DFT results

Formula & Symmetry & System & Theory & Result & expt. \\
\hline
CBr2Se4 & Pna21 & - & r2SCAN0 & calculated smallest direct gap 3.029 eV & - \\
rock-salt InN & Fm-3m & - & r2SCAN meta-GGA & calculated smallest direct gap 1.253 eV & InN (P63mc): band gap = 0.68 eV (300 K, direct) \\
distorted-rutile niobium(IV) oxide & I4$_1$/a & strained +3.6% in shear between [001] and [110] & r2SCAN+D3(BJ)-ATM & calculated smallest direct gap 0.795 eV & - \\
trigonal barium titanium selenide & P3m1 & - & HSE06 hybrid DFT & calculated smallest direct gap 1.288 eV & BaTiSe3 (P31c): band gap = 0.2 eV (lowest absorption edge in polarised infrared transmission) \\
monoclinic ScB$_3$N$_4$ & Cm & - & HSE06 hybrid DFT & calculated smallest direct gap 1.405 eV; hole mass (harmonic mean over directions) 0.869 m_e & - \\
tetragonal CdCu$_2$SiSe$_4$ & I$\bar{4}$2m & using the Cu$_2$CdGeSe$_4$ cell parameters & rSCAN & calculated smallest direct gap 0.605 eV & - \\
Cd2HgSnTe4 & P1 & - & HSE06 hybrid DFT & calculated smallest direct gap 1.395 eV; hole mass (harmonic mean over directions) 0.384 m_e & - \\
monoclinic Al$_4$NP$_2$As & Pm & using the Ga$_4$NP$_2$As cell parameters & r2SCANh & calculated smallest direct gap 0.605 eV & - \\
monoclinic Cu$_2$SO$_3$ & P2$_1$/c & under biaxial strain of +1.6% in the (010) plane & HSE06 hybrid DFT & calculated smallest direct gap 3.536 eV; median energy of the optical transitions 8.540 eV & - \\
rhombohedral LuAlO$_3$ & R$\bar{3}$c & - & HSE06 hybrid DFT & calculated smallest direct gap 5.171 eV & - \\
Be2Mg3Se2Te3 & R3m & +2% biaxial strain in the (0001) plane & DFT-LDA & calculated smallest direct gap 1.419 eV & - \\
trigonal YMgNaI$_6$ & P312 & - & AM05 & calculated smallest direct gap 2.903 eV & - \\
cubic selenium(VI) fluoride & Im$\bar{3}$m & pressurized to 6 GPa & GW (G₀W₀@HSE06) & calculated smallest direct gap 10.61 eV & - \\
Mg2Cd3Se4Te & Imm2 & - & r2SCAN meta-GGA & calculated smallest direct gap 1.390 eV & - \\
monoclinic AuAgK$_2$Rb$_2$P$_2$ & Pm & under biaxial strain of -1.5% in the (010) plane & M06 & calculated smallest direct gap 2.419 eV & - \\
baddeleyite titanium(IV) oxide & - & +3% axial strain along [010] at fixed cross-section & DFT (PBEsol) & calculated smallest direct gap 2.312 eV & unstrained TiO2 (anatase, I41/amd): smallest direct gap = 3.98 eV (experiment quoted from earlier work) \\
monoclinic C$_6$H$_2$Cl$_2$O$_4$ & P2$_1$/c & - & PBEsol+D3(BJ) & calculated smallest direct gap 0.525 eV & - \\
cubic RhAgCs$_2$Cl$_6$ & Fm$\bar{3}$m & - & HSE06 hybrid DFT & calculated smallest direct gap 2.328 eV; hole mass (harmonic mean over directions) 3.296 m_e & - \\
CaSeO3 & P21/c & - & r2SCANh & calculated smallest direct gap 5.815 eV & - \\
ferrocene (C$_{10}$H$_{10}$Fe) & P2$_1$/c & pressurized to 1 GPa & GW (G₀W₀@HSE06) & calculated smallest direct gap 5.414 eV & - \\
trigonal Sn$_2$CaS$_3$ & P$\bar{3}$m1 & pressurized to 3 GPa & DFT (PBEsol) & calculated smallest direct gap 0.178 eV & - \\
trigonal LuY$_3$La$_2$O$_9$ & P3m1 & -3.6% axial strain along [0001] at fixed cross-section & DFT (PBEsol) & calculated smallest direct gap 3.852 eV & - \\
Cs3AuGe4 & Pmmn & -1.5% uniaxial strain along [010] & HSE06@PBE & calculated smallest direct gap 1.425 eV & - \\
Ba2SrIn2As4 & C2/m & +2.4% biaxial strain in the (001) plane, other dimensions held & r2SCAN meta-GGA & calculated smallest direct gap 0.399 eV & - \\